Computed values

MoFe3Ge4 in R3 was studied in MACE-MPA-0 (machine-learned potential) (remark: without LO-TO splitting), where its ω_max(Γ) equals 241 cm⁻¹.

Within MACE-MPA-0 (machine-learned potential), Sb₄Ga₃As₇ in R3m, #160 (remark: without LO-TO splitting) is found to have an ω_max(Γ) of 256 cm⁻¹.

Within PBE, MoCrNi2 in P4/mmm (remark: doubtful; without LO-TO splitting) is found to have an ω_max(Γ) of 258 cm⁻¹.

Nd2ZnVO6 in P4/mmm was studied in MACE-MPA-0 (machine-learned potential) (remark: without LO-TO splitting), where its ω_max(Γ) equals 675 cm⁻¹.

K₂Sb₂Al₂O₇ in P3̄m1, #164 ([11̄00], [0001] shear strain component = +3.6%) was studied in r²SCAN+D3(BJ)-ATM (remark: without LO-TO splitting), where its ω_max(Γ) equals 1012 cm⁻¹.

Within vdW-DF, rutile TiO2 in P42/mnm (+3.6% shear strain between [110] and [001]) (remark: without LO-TO splitting) is found to have an ω_max(Γ) of 763 cm⁻¹. In the lab, unstrained TiO2 (rutile, P42/mnm) shows a highest zone-centre phonon of 826 cm⁻¹ (single crystal, B2g mode).

Within PBE, a two-dimensional crystal of germanium monotelluride (remark: without LO-TO splitting) is found to have an ω_max(Γ) of 190 cm⁻¹.

Zn2SeTe in P3m1 (-1.5% biaxial strain in the (11-20) plane) was studied in PBE+D3 (remark: without LO-TO splitting), where its ω_max(Γ) equals 223 cm⁻¹.

Within PBEsol, zirconium germanate in Cmmm, #65 (remark: without LO-TO splitting) is found to have an ω_max(Γ) of 766 cm⁻¹. Measurements on ZrGeO4 (I41/a) find a highest zone-centre phonon of 802 cm⁻¹ (powder, Raman spectroscopy).

A sheet of FeBr2 (+1% biaxial strain in its plane) was studied in r²SCAN (remark: without LO-TO splitting), where its ω_max(Γ) equals 226 cm⁻¹.

Within MACE-MPA-0 (machine-learned potential), Na2LiSbO4 in P-6m2 (remark: without LO-TO splitting) is found to have an ω_max(Γ) of 790 cm⁻¹.

MnPt₃O₈ in C2/m, #12 was studied in MACE-MPA-0 (machine-learned potential) (remark: without LO-TO splitting), where its ω_max(Γ) equals 611 cm⁻¹.

Within PBE, Ag₂SnBr₆ in Fm3̄m, #225 (remark: without LO-TO splitting) is found to have an ω_max(Γ) of 206 cm⁻¹.

Within LDA, PbO in Pmn21 (remark: without LO-TO splitting) is found to have an ω_max(Γ) of 420 cm⁻¹.

H₂TiTeO₆ in R3̄, #148 was studied in MACE-MPA-0 (machine-learned potential) (remark: without LO-TO splitting), where its ω_max(Γ) equals 1255 cm⁻¹.

Within SevenNet-l3i5 (machine-learned potential), Ir₈GeSi₇ in R3, #146 (remark: without LO-TO splitting) is found to have an ω_max(Γ) of 379 cm⁻¹.

iron palladium in P6₃/mmc, #194 was studied in PBE (remark: without LO-TO splitting), where its ω_max(Γ) equals 229 cm⁻¹.

Within PET-OMat-S (machine-learned potential), FeCoPtNi in Pm, #6 (remark: without LO-TO splitting) is found to have an ω_max(Γ) of 261 cm⁻¹.

CaAl₂Si₂ in P3̄m1, #164 (+2% isotropic strain within the (0001) plane) was studied in r²SCAN (remark: without LO-TO splitting), where its ω_max(Γ) equals 362 cm⁻¹.

Within PBEsol+D3, BiSbTe₃ in R3m, #160 (remark: without LO-TO splitting) is found to have an ω_max(Γ) of 162 cm⁻¹. Experiment gives BiSbTe3 (alloy, R-3m) a highest zone-centre phonon of 155.5 cm⁻¹ (Raman).

Within PET-OMat-S (machine-learned potential), MnFe in P4/mmm, #123 (-1.5% isotropic strain within the (100) plane) (remark: without LO-TO splitting) is found to have an ω_max(Γ) of 273 cm⁻¹.

Within SevenNet-l3i5 (machine-learned potential), PtAg₃ in Pm3̄m, #221 (+1.5% isotropic strain within the (001) plane) (remark: without LO-TO splitting) is found to have an ω_max(Γ) of 165 cm⁻¹.

TiGeO₄ in Cmmm, #65 was studied in PBEsol (remark: without LO-TO splitting), where its ω_max(Γ) equals 799 cm⁻¹.

lanthanum hexaboride in Pm3̄m, #221 was studied in PBE (remark: without LO-TO splitting), where its ω_max(Γ) equals 1259 cm⁻¹. Experimentally, it has a highest zone-centre phonon of 1234 cm⁻¹ (powder, Raman scattering).